DFT results

According to r2SCAN, orthorhombic CdSiP2 (Pna21) has a formation enthalpy of -0.29 eV per atom. In experiments on CdSiP2 (I-42d), the formation enthalpy is -108.8 kJ/mol. According to r2SCAN+U, triclinic Ir4Cu4BiBa7O24 (P1) has a formation enthalpy of -1.77 eV per atom. At the r2SCAN level, orthorhombic RhScSi (Pnma) shows a formation enthalpy of -1.17 eV per atom. At the r2SCAN+U level, orthorhombic V5CoY6O24 (F222) shows a formation enthalpy of -3.00 eV per atom. At the r2SCAN+D4 level, BiCd2Br2 (P21/c) shows a formation enthalpy of -0.57 eV per atom. According to r2SCAN, La3CrRu9Rh2As36 (P-3) has a formation enthalpy of -0.58 eV per atom. According to r2SCAN, trigonal Ni6Co14Li (P-3m1) has a formation enthalpy of 0.01 eV per atom. According to r2SCAN, Li2CuVS4 (I-42m) has a formation enthalpy of -1.03 eV per atom. According to r2SCAN+rVV10, Al2MgO4 spinel has a formation enthalpy of -3.31 eV per atom. Measurements on it find a formation enthalpy of -2299 kJ/mol (298 K, NIST-JANAF thermochemical tables). At the r2SCAN level, rhombohedral ZrSc3N (R-3m) shows a formation enthalpy of -0.86 eV per atom. At the r2SCAN+rVV10 level, orthorhombic Be3ZnSe4 (Pmm2) shows a formation enthalpy of -0.90 eV per atom. At the r2SCAN+rVV10 level, monoclinic Nd18K2Te21 (C2/m) shows a formation enthalpy of -1.68 eV per atom.